Simulation summary

r2SCAN gives Au2InBi (R-3m) a states at the Fermi level per eV per atom of its element (Au 5d) of 0.091, a states at the Fermi level per eV per atom of its element (In 5s) of 0.11, a states at the Fermi level per eV per atom of its element (In 5p) of 0.43, a states at the Fermi level per eV per atom of its element (Bi 6s) of 0.026 and a states at the Fermi level per eV per atom of its element (Bi 6p) of 0.75.
r2SCAN predicts that Pt2La2Ca (No. 127) has a quadrupole coupling size (La) of 32.3 MHz and a highest NQR line (La) of 6.45 MHz.
r2SCAN gives Cu8Pt3 (No. 12) a states at the Fermi level per eV per atom of its element (Pt 5d) of 0.30 and a states at the Fermi level per eV per atom of its element (Cu 3d) of 0.12.
r2SCAN+rVV10 gives KHgOCl (Pmma) an energy of formation of -1.28 eV/atom.
r2SCAN gives GaInZrMg (No. 47) a unscreened plasma energy of free electrons of 5.15 eV, a least unscreened plasma energy over polarisations of 4.90 eV, a lowest plasmon of 13.96 eV, a sunlight absorbed by an opaque piece of 44 %, a daylight through a 10 nm film of 18 % and a width of hyperbolic range of 0.00 eV.
r2SCAN predicts that Nb2BaRb2O7 (No. 12) has an electrons per atom (filled shells, Rb 4p) of 6.0, a band centre from the valence band top (filled shells, Rb 4p) of -9.33 eV, an electrons per atom (filled shells, Ba 5p) of 5.9, a band centre from the valence band top (filled shells, Ba 5p) of -10.12 eV, an electrons per atom (filled shells, Nb 4d) of 2.6 and a band centre from the valence band top (filled shells, Nb 4d) of -3.40 eV.
r2SCAN predicts that NaBS2O8 (P2/c) has a gap slope with pressure of 91.3 meV/GPa, a calculated gap slope with log volume of -2.71 eV, a calculated least direct gap slope with log volume of -2.71 eV and a hydrostatic bulk modulus of 29.7 GPa.
r2SCAN+rVV10 gives orthorhombic BaCl2 (Pnma) a volume of 28.9 Å³/atom. In the lab, it shows a volume of 29.24 Å³/atom (diffraction).
r2SCAN+rVV10 gives NaN2H6Br (No. 15) an electron density of states mass of 0.43 m_e, an effective density of conduction states at 300 K of 7.1e+18 per cm³, a distance to the next conduction band of 2.53 eV, a hole mass of 4.4 m_e, a hole density of states mass of 5.9 m_e and an effective density of valence states at 300 K of 3.6e+20 per cm³.
r2SCAN gives PdWNb14 (No. 65) a unscreened plasma energy of free electrons of 5.66 eV, a least unscreened plasma energy over polarisations of 5.06 eV, a lowest plasmon of 11.18 eV, a plasmonic quality −ε1/ε2 at 633 nm of 0.36, a sunlight absorbed by an opaque piece of 30 % and a daylight through a 10 nm film of 19 %.
r2SCAN+U predicts that V3O3(PO4)2 (P21/c) has a hole mass (along b) of 3.4 m_e.
r2SCAN predicts that Zr2BN (Cmcm) has a bulk modulus of 211 GPa.
r2SCAN+U+rVV10 predicts that FeNiCl5 (No. 15) has an other spins edge below the valence band top of 0.22 eV and an other spins edge above the conduction band bottom of 1.07 eV.
r2SCAN predicts that Sn3InIr4La2 (No. 115) has a states at the Fermi level of 0.66 per eV per atom.
r2SCAN gives ZrRh5Al4 (P4/mmm) (remark: metallic, and in good metals electrons carry most of the heat) a bulk over shear modulus of 1.98, a longitudinal sound speed of 6.39 km/s, a transverse sound speed of 3.51 km/s, a mean sound speed of 3.91 km/s, a Debye temperature of 483 K and a minimum lattice thermal conductivity of 1.3 W/(m K).
r2SCAN+U gives perovskite WNaO3 an absorption of a small sphere in water (400 to 700 nm) of 43 μm²/μm³ and an absorption of a small sphere in water (700 to 1350 nm) of 12 μm²/μm³.
r2SCAN predicts that TaFeSi (Cmcm) has a field gradient Vzz (Ta) of 10.9 ×10²¹ V/m², a field gradient's asymmetry (Ta) of 0.25, a quadrupole coupling size (Ta) of 833 MHz, a highest NQR line (Ta) of 177 MHz, a field gradient Vzz (Fe) of 1.29 ×10²¹ V/m² and a field gradient's asymmetry (Fe) of 0.99.
r2SCAN gives In3Rh2Ca (No. 63) a nearest neighbours (Rh–In) of 2.69 Å and a nearest neighbours (Ca–Rh) of 3.17 Å.
r2SCAN predicts that Y6PtSn2 (P-62m) has a nearest neighbours (Y–Pt) of 2.91 Å and a nearest neighbours (Y–Sn) of 3.23 Å.
r2SCAN+rVV10 predicts that LuGdBa3S6 (No. 167) has a volume of 27.1 Å³/atom.
r2SCAN+rVV10 gives USbSe (P4/nmm) a magnetisation of 0.42 T and a spin polarisation at Fermi level of 74 %. When it is measured, the saturation moment per atom is 0.56 μB (5 K, spontaneous moment from easy-axis magnetisation).
r2SCAN shifted to the HSE06 gap predicts that Mo4EuRb5O16 (No. 10) has a refractive index at long wavelengths of 1.78, an electronic permittivity of 3.17, a refractive index at 589 nm of 1.81, a birefringence at long wavelengths of 0.035, a birefringence at 589 nm of 0.040 and a Abbe number of 32.
r2SCAN predicts that Zr3PdPt2In3 (P-62m) has an elastic constant (C11) of 236 GPa, an elastic constant (C12) of 107 GPa, an elastic constant (C13) of 118 GPa, an elastic constant (C33) of 175 GPa and an elastic constant (C44) of 82.3 GPa.
r2SCAN gives MoNbKO6 (No. 143) a calculated band gap of 3.66 eV.
r2SCAN predicts that Pt2IrCr (No. 99) has a mean Bader charge (Cr) of 1.04 e, a mean Bader charge (Ir) of -0.43 e and a mean Bader charge (Pt) of -0.31 e.
r2SCAN+U gives PuSrTlCl6 (No. 163) a magnetisation of 0.19 T.
r2SCAN+U gives NpCaNaBr6 (No. 163) a magnetisation of 0.15 T.
r2SCAN gives PdNiLaCa (No. 38) a mean Bader charge (Ca) of 1.31 e, a mean Bader charge (La) of 1.25 e, a mean Bader charge (Ni) of -1.13 e and a mean Bader charge (Pd) of -1.43 e.
r2SCAN predicts that L12 Pd3Mn (No. 221) has an elastic constant (C11) of 203 GPa, an elastic constant (C12) of 141 GPa and an elastic constant (C44) of 84.1 GPa.
r2SCAN gives Ni4Zr2ScGe2Si2 (No. 71) an electrons per atom (filled shells, Sc 3d) of 2.0, a band centre from the Fermi level (filled shells, Sc 3d) of -2.17 eV, an electrons per atom (filled shells, Zr 4d) of 3.1, a band centre from the Fermi level (filled shells, Zr 4d) of -2.87 eV, an electrons per atom (filled shells, Ni 3d) of 8.9 and a band centre from the Fermi level (filled shells, Ni 3d) of -2.36 eV.
r2SCAN+U+rVV10 predicts that KCoScCl6 (C2) has an energy of formation of -1.94 eV/atom.
r2SCAN gives Ti2CO (No. 160) a nearest neighbours (Ti–C) of 2.06 Å and a nearest neighbours (Ti–O) of 2.21 Å.